DFT results

compound	space group	theory	result	experiment
CaSn₂S₃	#164	r2SCAN	electronic permittivity 10.49; lowest optical vibration at Γ 12 cm⁻¹; highest vibration at Γ, with the longitudinal shift 301 cm⁻¹	-
alpha-LiGaO₂	-	r2SCAN	electronic permittivity 3.46; lowest optical vibration at Γ 213 cm⁻¹; highest vibration at Γ, with the longitudinal shift 681 cm⁻¹; mean frequency of the polar vibrations 300 cm⁻¹	LiGaO2 (Pna21): electronic permittivity = 2.99 (along a, spectroscopic ellipsometry)
BaSrTi₂O₆	#8	r2SCAN	electronic permittivity 5.38; lowest optical vibration at Γ 103 cm⁻¹; highest vibration at Γ, with the longitudinal shift 796 cm⁻¹; mean frequency of the polar vibrations 161 cm⁻¹	Ba0.5Sr0.5TiO3 (alloy, Pm-3m): electronic permittivity = 5.48 (298 K, square of refractive index, film deposited at 50% OMR, refractive index squared)
TlPd₂S₃	#166	r2SCAN	electronic permittivity 12.64; lowest optical vibration at Γ 38 cm⁻¹; highest vibration at Γ, with the longitudinal shift 333 cm⁻¹	-